HSE06 hybrid DFT predicts that TiSnS3Se (P3m1) (remark: doubtful: the step to a band edge, which was taken from another method's bands, may not hold here) has a computed smallest direct gap of 0.786 eV.
HSE06 hybrid DFT gives TiSiO4 (F-43m) a computed smallest direct gap of 6.123 eV.
DFT (PBE) predicts that Zn7S2Se5 (R3m) (+2.25% uniaxial strain along [0001], other dimensions held) has a computed smallest direct gap of 1.052 eV.
HSE06@PBE predicts that AlTaO$_{4}$ (P-4m2) has a computed smallest direct gap of 5.045 eV.
HSE06@PBE gives a 2D form of GaS a computed smallest direct gap of 3.154 eV.
DFT (PBEsol) gives InAlN$_{2}$ (R-3m) (+0.5% biaxial strain in the (0001) plane) a computed smallest direct gap of 2.212 eV. Experiment gives Al0.5In0.5N (alloy, wurtzite, P63mc) an optical gap of 2.56 eV (film, sputtered on sapphire, degenerate n-type 10^20-10^21 cm-3, Burstein-Moss shifted).
PBE+D3(BJ) predicts that Sn3SSe5 (R3) (+1.5% biaxial strain in the (0001) plane) has a computed smallest direct gap of 0.556 eV. Measurements on unstrained Sn3SSe5 (alloy, P-3m1) find an optical gap of 1.41 eV (300 K, piezoreflectance).
DFT-LDA gives TiZr$_{2}$O$_{6}$ (Immm) (at 1.5 GPa) a computed smallest direct gap of 1.715 eV.
HSE06@PBE gives SiGe (P3m1) (+0.5% uniaxial strain along [1-100]) a computed smallest direct gap of 1.107 eV.
PBE0 gives rutile TiO$_{2}$ (P4$_{2}$/mnm) (+1% biaxial strain in the (001) plane, other dimensions held) a computed smallest direct gap of 4.076 eV. In experiments on unstrained TiO2 (rutile, P42/mnm), the smallest direct gap is 3.2 eV.
DFT-LDA gives SnO (Pmn21) (+1% uniaxial strain along [001]) a computed smallest direct gap of 1.857 eV. In the lab, unstrained SnO (P4/nmm) shows a smallest direct gap of 2.5 eV.
GW (G0W0 from PBE) gives moissanite-6H (SiC) (started as P63mc (form 2)) a computed smallest direct gap of 4.107 eV. Measurements on SiC (3C, F-43m) find a smallest direct gap of 6.0 eV (298 K).